Calculated properties

We ran GGA-PBEsol on PbCaF<sub>4</sub> in P4/mmm, no. 123 and found that its volume is 15.1 Å³/atom.
When Cs2HgSe2 (Pbam) is measured, the volume is 39.83 Å³/atom (100 K, diffraction). When Cs2HgSe2 in I4/mmm is calculated with r²SCAN, the volume is 48.2 Å³/atom.
Experimentally, MgGeO3 (C2/c) has a volume of 10.88 Å³/atom (293 K, diffraction). We ran PET-OMat-S (machine-learned potential) on MgGeO3 in R32 and found that its volume is 10.0 Å³/atom.
We ran r²SCAN+rVV10 on B<sub>3</sub>N<sub>2</sub>As in I-4m2, no. 119 (at 7.5 GPa) and found that its volume is 8.0 Å³/atom.
When Ba2LaAuO6 in Fm-3m is calculated with GGA-PBEsol, the volume is 15.6 Å³/atom.
Experimentally, unstrained Cu3N (Pm-3m) has a volume of 13.87 Å³/atom (diffraction). We ran PET-OMat-S (machine-learned potential) on anti-ReO3 copper(I) nitride (+1.5% biaxial strain in the (001) plane) and found that its volume is 14.2 Å³/atom.
When La<sub>2</sub>Ag<sub>4</sub>ZnIn<sub>3</sub> in Amm2, no. 38 is calculated with HSE06, the volume is 24.0 Å³/atom.
We ran rVV10 on In<sub>2</sub>PbF<sub>4</sub> in I4/mmm, no. 139 and found that its volume is 19.8 Å³/atom.
When Mo<sub>3</sub>Rh in Immm, no. 71 is calculated with LDA, the volume is 14.7 Å³/atom.
We ran r²SCAN+rVV10 on CoNi5 in Cmmm and found that its volume is 10.4 Å³/atom.
We ran LDA on Zn<sub>2</sub>GaNO<sub>2</sub> in Cmc2<sub>1</sub>, no. 36 and found that its volume is 11.3 Å³/atom.
We ran N12-SX on LaHTeSe in Pm, no. 6 and found that its volume is 27.7 Å³/atom.
We ran r²SCAN+SOC on YSc<sub>2</sub>AlN<sub>4</sub> in R-3m, no. 166 (at 9 GPa) and found that its volume is 10.9 Å³/atom.
When Cd5Se4Te in I4/m is calculated with SevenNet-l3i5 (machine-learned potential), the volume is 24.8 Å³/atom.
We ran SCAN+rVV10 on Y3PdAl5 in P-62m and found that its volume is 20.3 Å³/atom.
Experimentally, AgCl (Fm-3m) has a volume of 21.33 Å³/atom (diffraction). We ran GFN1-xTB (tight binding) on silver(I) chloride in P4<sub>2</sub>/mnm, no. 136 and found that its volume is 28.4 Å³/atom.